DFT results

TaVO₅ (space group P2₁/m, #11), -0.5% axial strain in the [100] direction / PET-OMat-S (machine-learned potential) / energy relative to the unstrained structure: 0.148 meV per atom / uniaxial tensile stress (negative in compression): -0.766 GPa
LuGa2AlS6 (space group R3) / LDA / direction-averaged hole mass mh (harmonic mean): 0.907 m0
CdZnTe2 (space group R3m), at 0.5 GPa / bond-order (force field) (remark: without LO-TO splitting) / top zone-centre optical mode: 228 cm⁻¹
LiGaCl4, sheet / r2SCAN / EA: 4.36 eV
CoNiSi₄ (space group P4/mmm, #123), -1.5% axial strain in the [100] direction / MACE-MPA-0 (machine-learned potential) / V/N: 13.1 Å³ per atom
LuAuSn (space group P6₃mc, #186) / WC / total DOS at the Fermi energy: 0.145 states/eV per atom
wurtzite AlN, +2.4% axial strain in the [11-20] direction / WC / V/N: 10.7 Å³ per atom [measured: unstrained AlN (P63mc): volume 10.43 Å³/atom (diffraction)]
SrLaInO₄ (space group I4mm, #107) / PBEsol / electron effective mass m*: 0.37 m0
Pb₂SnTiO₆ (space group Fm-3m, #225) / PBEsol / direction-averaged hole mass mh (harmonic mean): 0.530 m0 / Hill shear modulus: 46.31 GPa / Hill-averaged Young's modulus: 127.7 GPa / elastic constant C11: 296.7 GPa / elastic constant C12: 116.3 GPa
Sb₂CuSn (space group Fm-3m, #225) / PBEsol / V/N: 22.7 Å³ per atom
ordered GaSe₀.₅S₀.₅ (space group P-6m2, #187) / r2SCAN (remark: doubtful: it includes the strain energy of another functional's geometry) / heat of formation: -0.73 eV atom⁻¹
Nb₅CN₄ (space group R-3m, #166) / AM05 / electronic density of states near the Fermi level (within about 0.2 eV): 0.419 states/eV per atom
GaSn (space group P63/mmc) / LDA / electronic density of states near the Fermi level (within about 0.2 eV): 0.438 states/eV per atom / avg. Fermi velocity vF: 10.79 10⁵ m/s
ordered Ge₀.₃Si₀.₇ (space group R3m, #160), using the Sn₃Si₇ cell parameters / r2SCAN / average nearest-neighbour interatomic distance: 2.492 Å / ⟨dNN⟩ (Ge site, 4-fold coordination): 2.519 Å
Ru₅NiGe₃Si₃ (space group Imm2, #44), +1.6% axial strain in the [010] direction / PBEsol / electronic density of states near the Fermi level (within about 0.4 eV): 0.423 states/eV per atom / energy relative to the unstrained structure: 1.961 meV per atom / uniaxial tensile stress (negative in compression): 3.030 GPa
ordered Hf₀.₅Zr₀.₅O₂ (space group P2₁/c, #14) / MACE-MPA-0 (machine-learned potential) / heat of formation: -3.60 eV atom⁻¹
TiS2 (space group P-3m1), on the lattice of ZrS2 / HSE03 / calculated electronic band gap: 0.76 eV [measured: unstrained TiS2 (P-3m1): band gap 0.2 eV (approximate, degenerate semiconductor)]
FeCo2Ni (space group P4/mmm), on the lattice of FePt2Ni / LDA / magnetization M: 1.69 μ_B/atom
fcc Cu / PBE / elastic constant C44: 77.16 GPa / Poisson's ratio from the Hill-averaged bulk and shear moduli: 0.340 / longitudinal sound velocity vl (polycrystalline): 4.842 km/s / polycrystalline transverse sound velocity: 2.382 km/s / Debye temperature from elastic constants: 347.3 K [measured: C44 75.5 GPa, Poisson's ratio 0.35 (fcc), longitudinal speed of sound 4.7 km/s (polycrystal, 293 K), transverse speed of sound 2270 m/s, or 2.27 km/s (298 K, rolled), Debye temperature 343 K (calorimetric, low temperature)]
ordered Si₀.₅Sn₀.₅ (space group R-3m, #166) / PBE / electronic density of states near the Fermi level (within about 0.2 eV): 0.233 states/eV per atom
SnBeSe2 (space group R-3m) / PBE / V/N: 21.3 Å³ per atom
ordered Nb₀.₅Ta₀.₅C (space group P4/mmm, #123) / PBE / lattice parameter a: 3.170 Å / length of lattice vector c: 4.476 Å / density ρ: 11.00 g/cm^3 / average nearest-neighbour interatomic distance: 2.238 Å
La₂ScInO₆ (space group P2₁/c, #14), biaxial ε∥ = +1.2%, (001) plane / PBEsol / V/N: 13.7 Å³ per atom
Y₃InN₄ (space group Pm-3m, #221), using the Sc₃InN₄ cell parameters / LDA / Hill shear modulus: 176.7 GPa / Hill-averaged Young's modulus: 458.8 GPa / elastic constant C11: 786.3 GPa / elastic constant C12: 174.6 GPa / elastic constant C44: 120.3 GPa
Ir2PtNiGe4 (space group Pm) / PBE / density ρ: 12.30 g/cm^3 / average nearest-neighbour interatomic distance: 2.455 Å / lattice parameter a: 5.494 Å / length of lattice vector b: 3.669 Å / length of lattice vector c: 6.218 Å / ∠(a, c) of the conventional cell: 90.05 deg
ordered GeS₀.₅Se₀.₅, ultrathin sheet, biaxially strained in plane by +0.5% / PBEsol / EA: 3.39 eV
ScCd₂ (space group P6/mmm, #191), under an applied pressure of 3 GPa / vdW-DF-cx (remark: without LO-TO splitting) / top zone-centre optical mode: 186 cm⁻¹
Ga₂Al₃BN₆ (space group Cm, #8) / PBE / heat of formation: -0.86 eV atom⁻¹
Sc2TaVO8 (space group I-4), -2% biaxial strain in the (001) plane / r2SCAN / V/N: 10.4 Å³ per atom
In2PAs (space group Pm) / PET-OMat-S (machine-learned potential) (remark: without LO-TO splitting) / top zone-centre optical mode: 303 cm⁻¹
Mn₂CoNi (space group P4/mmm, #123) / PBEsol (remark: doubtful) / avg. Fermi velocity vF: 2.557 10⁵ m/s
WMo₂ReS₈ (space group Pmm2, #25) / MACE-MPA-0 (machine-learned potential) (remark: doubtful: it includes the strain energy of another functional's geometry) / heat of formation: -0.74 eV atom⁻¹